Computed values

Crystal; Symmetry; System; Theory; Remark; Result; expt.
orthorhombic BaAs₂InS₄; I222; -; WC; -; density of states within about 0.2 eV of the Fermi level 0.220 states/eV per atom; -
orthorhombic Ca₃VN₃; Cmcm; -; DFT (r2SCAN); -; volume 15.8 Å³/atom; volume = 16.02 Å³/atom (diffraction)
tetragonal ordered TiPtGe₀.₅Si₀.₅; P-4m2; +1.2% biaxial strain in the (001) plane; TPSS; -; "energy relative to the unstrained cell 1.831 meV/atom; mean in-plane stress, positive in tension 2.195 GPa"; -
CsBe2BO3F2; R32; -; HSE06@PBE; -; calculated band gap 7.92 eV; optical gap = 8.23 eV (UV absorption edge)
WReS3Se; P3m1; -; rVV10; -; lowest optical phonon at the zone centre (negative if imaginary) 21.43 cm⁻¹; -
tetragonal barium disulfide; I4/mcm; -; PBEsol on HSE06 bands with spin–orbit coupling; -; "hole mobility at 300 K (in the basal plane) 34.35 cm²/(V s); hole mobility at 300 K (along c) 9.496 cm²/(V s); hole mobility at 300 K (in the strained plane, on average) 34.35 cm²/(V s); hole mobility at 300 K (normal to the strained plane) 9.496 cm²/(V s)"; -
cubic Ti₃InO; Pm-3m; -; DFT (r2SCAN); -; "density of states within about 0.4 eV of the Fermi level 0.785 states/eV per atom; spin polarisation near the Fermi level 19.51 %; largest spin moment on one atom 0.653 μB"; -
tetragonal WCo₃Al₂; P4/mmm; +0.75% biaxial strain in the (001) plane; DFT (r2SCAN); -; lowest optical phonon at the zone centre (negative if imaginary) 124.9 cm⁻¹; -
Cd4TeS3; P-43m; -; WC; doubtful: it includes the strain energy of another functional's geometry; energy of mixing from CdTe and CdS in the F-43m structure 30.94 meV/atom; -
trigonal YAlN₂; P3m1; -1.5% biaxial strain in the (10-10) plane; DFT (LDA); -; calculated band gap 1.83 eV; -
LiMn3S4F2; P-3m1; +1% uniaxial strain along [11-20]; r²SCAN+rVV10; -; "lattice constant a 3.393 Å; lattice constant c 15.80 Å; density 3.538 g/cm³; mean distance to the nearest neighbour 2.308 Å; shortest distance from S to its first shell of neighbours 2.344 Å; longest distance from S to its first shell of neighbours 2.582 Å"; -
tetragonal BaVNiP₂; I-4m2; -; hybrid DFT (HSE06); -; "density of states within about 0.2 eV of the Fermi level 0.177 states/eV per atom; spin polarisation near the Fermi level 51.75 %; largest spin moment on one atom 1.687 μB"; -
monoclinic CsRbOsO₂F₄; Cm; -1.5% biaxial strain in the (001) plane; hybrid DFT (HSE06); -; calculated band gap 3.17 eV; -
rhombohedral BeCd₃TeS₃; R3m; -; GAM; -; calculated band gap 1.27 eV; -
tetragonal BaZn₂AgGe; I4mm; -; DFT-PBEsol; -; "elastic constant C33 88.28 GPa; elastic constant C44 34.99 GPa; Drude plasma energy (mean over directions) 4.935 eV; Drude plasma energy (in the basal plane) 4.856 eV; Drude plasma energy (along c) 5.089 eV; resistivity times mean free path, ρλ (mean over directions) 15.03 10⁻¹⁶ Ω m²"; -
rhombohedral SrThBr₆; R-3; +1% biaxial strain in the (0001) plane; DFT (r2SCAN); -; volume 38.5 Å³/atom; -
monoclinic In₃Se₂S₂; C2/m; -; DFT-PBEsol; -; volume 23.3 Å³/atom; -
tetragonal Mg₄Zn₃O₇; I4/mmm; -4.5% biaxial strain in the (001) plane, other dimensions held; DFT (r2SCAN); -; "mean distance to the nearest neighbour 2.019 Å; shortest distance from Zn to its first shell of neighbours 2.019 Å; longest distance from Zn to its first shell of neighbours 2.196 Å"; -
ZnO; P3m1; -2.4% biaxial strain in the (0001) plane; hybrid DFT (HSE06); -; "calculated smallest direct gap 2.425 eV; energy relative to the unstrained cell 11.09 meV/atom; mean in-plane stress, positive in tension -6.271 GPa"; unstrained ZnO (wurtzite, P63mc): band gap = 3.2 eV
tetragonal Fe₃Co₄Ge; P4/mmm; at 8 GPa; rev-vdW-DF2; -; net moment 1.76 μB/atom; -
tetragonal ordered Sr₀.₇₅Ca₀.₂₅Br₂; I4/mmm; +1.5% uniaxial strain along [001]; GW (G0W0@r²SCAN); -; calculated smallest direct gap 6.276 eV; -
rhombohedral Sn₂AsS; R-3m; -3.6% uniaxial strain along [11-20]; DFT-PBEsol; -; "lattice constant c 20.15 Å; density 6.199 g/cm³; mean distance to the nearest neighbour 2.829 Å; shortest distance from Sn to its first shell of neighbours 2.826 Å; longest distance from Sn to its first shell of neighbours 2.913 Å; mean transverse strain 1.333 %"; -
Ca2Au; Cmce; -1% uniaxial strain along [100]; HISS; -; density of states within about 0.2 eV of the Fermi level 0.599 states/eV per atom; -
hexagonal Hf₃Si₅; P-62m; -; DFT (LDA); -; density of states within about 0.2 eV of the Fermi level 0.482 states/eV per atom; -